Crystal	Symmetry	Case	Functional	Remark	ω_max(Γ) [cm⁻¹]	expt.
InGa2N2As	Imm2	+0.75% biaxial strain in the (001) plane	DFT (r2SCAN)	without LO-TO splitting	535	-
orthorhombic ReCrB2	Amm2, no. 38	-	HISS	without LO-TO splitting	825	-
hexagonal MoVSe4	P-6m2, no. 187	with the lattice vectors of MoVS4	r²SCAN+rVV10	without LO-TO splitting	387	-
Y3Sc3PtSi2	P-62m	-	DFT (PBEsol)	without LO-TO splitting	263	-
tetragonal Ti3Zn2Ga	P4/mmm, no. 123	biaxial ε∥ = -1.5%, (001) plane	HISS	without LO-TO splitting	263	-
2H-tungsten disulphide	P6_3/mmc, no. 194	-	GFN1-xTB (tight binding)	doubtful: it relaxed to a cell whose proportions differ from the given one's by over 8%; without LO-TO splitting	450	highest zone-centre phonon 438.3 cm⁻¹ (powder, 300 K, infrared reflectance)
tetragonal ordered Sn0.5Ge0.5S2	I-4, no. 82	-	DFT (r2SCAN)	without LO-TO splitting	392	-
tetragonal CaRhCoP2	I-4m2, no. 119	-	DFT (PBEsol)	without LO-TO splitting	374	-
cubic YLaInSn	F-43m, no. 216	-	DFT (PBEsol)	without LO-TO splitting	123	-
cubic TaIr7	Fm-3m, no. 225	-	GFN1-xTB (tight binding)	without LO-TO splitting	152	-
Nb5Fe	P4/mmm	+1.6% biaxial strain in the (001) plane	DFT (PBEsol)	without LO-TO splitting	235	-
orthorhombic InGaAlP3	Cmc2_1, no. 36	-	PET-MAD-S 1.6 (machine-learned potential)	without LO-TO splitting	437	-
layered LiMoO2	R-3m	at 2 GPa	hybrid DFT (HSE06)	without LO-TO splitting	687	-
Ga2Sc2BN5	Imm2	-	MACE-MPA-0 (machine-learned potential)	without LO-TO splitting	843	-
trigonal ordered Hg0.125Zn0.875S0.75Te0.25	P3m1, no. 156	biaxial ε∥ = +3%, (0001) plane	DFT (PBEsol)	without LO-TO splitting	325	-
ScZr2MgN	P4/mmm	+1.6% biaxial strain in the (001) plane	DFT (PBEsol)	without LO-TO splitting	544	-
SiGe	P-6m2	-	hybrid DFT (HSE06)	without LO-TO splitting	475	Si0.5Ge0.5 (diamond-type random alloy, Fd-3m): highest zone-centre phonon 490 cm⁻¹ (film, 300 K, Raman scattering)
tetragonal Fr5CuO2Po	P4/mmm, no. 123	under uniaxial strain of +1.5% in the [110] direction	DFT (PBEsol)	without LO-TO splitting	599	-
rhombohedral ordered In0.6Al0.4P0.4Sb0.6	R3m, no. 160	with the lattice vectors of In3Ga2P2Sb3	DFT (r2SCAN)	without LO-TO splitting	344	-
monoclinic ordered Cd0.5Zn0.5Se0.75Te0.25	Pm, no. 6	strained +4.5% in shear between [001] and [010]	DFT (r2SCAN)	without LO-TO splitting	206	-
rhombohedral Ga3B2As5	R3m, no. 160	-	DFT (PBEsol)	without LO-TO splitting	642	-
Si	Ia-3	-	DFT (r2SCAN)	without LO-TO splitting	457	Si (diamond cubic, Fd-3m): highest zone-centre phonon 520 cm⁻¹ (single crystal, micro-Raman)
EuCuGe3	I4mm	-	DFT (r2SCAN)	without LO-TO splitting	228	-
orthorhombic ordered Ca0.5Ba0.5TiO3	Amm2, no. 38	-	PET-OMAD-S (machine-learned potential)	without LO-TO splitting	780	-